Calculated properties

| crystal | symmetry | system | theory | V/N [A^3/atom] | observed |
|---|---|---|---|---|---|
| Sn3Si4C5Ge2 | Cm | - | MACE-MPA-0 (machine-learned potential) | 15.7 | - |
| HfWO5 | Pm | [100] axis strained uniaxially by +0.75% | PET-OMAD-S (machine-learned potential) | 13.6 | - |
| SiO2 | P6222 | at 4 GPa | rSCAN | 13.3 | SiO2 (P6222) at ambient pressure: volume = 13.23 Å³/atom (diffraction) |
| matlockite-type BaFCl | P4/nmm | P = 1 GPa | PET-OMat-S (machine-learned potential) | 23.8 | BaFCl (P4/nmm) at ambient pressure: volume = 23.56 Å³/atom (diffraction) |
| ordered Sn0.25Si0.25Ge0.5 | I-42d | biaxial ε∥ = -3%, (001) plane | GGA-PBE | 24.7 | - |
| ordered Hf0.5Zr0.5N | P4/mmm | - | GGA-PBEsol | 11.6 | - |
| Ag5CuSn2 | Pm | - | PET-OMat-S (machine-learned potential) | 18.7 | - |
| Al3B5N8 | Pm | P = 1 GPa | PBE+D3(BJ) | 9.5 | - |
| HfGeO4 | P-4m2 | - | PBE+U | 10.9 | HfGeO4 (I41/a): volume = 10.34 Å³/atom (diffraction) |
| Ta3NbCN3 | Cm | at 12 GPa | r2SCAN meta-GGA | 12.7 | - |
| ordered Sn0.25Ge0.75Te | R-3m | biaxial ε∥ = +2.4%, (10-10) plane | GGA-PBE | 30.0 | - |
| LuAlO3 | R32 | - | DFT-LDA | 10.7 | - |
| ordered Ba0.5Sr0.5TiO3 | Pmm2 | - | optB88-vdW | 12.6 | - |
| SnWO5 | Pm | - | GGA-PBEsol | 13.6 | - |
| bcc Fe | - | - | GGA-PBE | 11.4 | volume = 11.84 Å³/atom (diffraction) |
| Ga3AlN2P2 | P3m1 | - | MACE-MPA-0 (machine-learned potential) | 15.6 | - |
| CoNiSn2 | P4/mmm | - | PET-OMat-S (machine-learned potential) | 16.0 | - |
| PrAs | Fm-3m | - | GGA-PBEsol | 25.9 | volume = 26.96 Å³/atom (diffraction) |
| tetragonal BaTiO3 | - | - | PBE+U | 13.4 | volume = 12.86 Å³/atom (diffraction) |
| YScAl2N4 | Pmm2 | [100] axis strained uniaxially by -4.5% | DFT-LDA | 10.1 | - |
| Sb2Te2S | R3m | - | RPBE+D3 | 29.9 | - |
| ordered Sn0.1Si0.4Ge0.5 | I-4m2 | - | GFN1-xTB (tight binding) | 24.0 | - |
| ScTaO4 | P21/c | - | PET-OMat-S (machine-learned potential) | 12.0 | - |
| LiBiTi2O6 | R3 | - | GGA-PBEsol | 11.3 | - |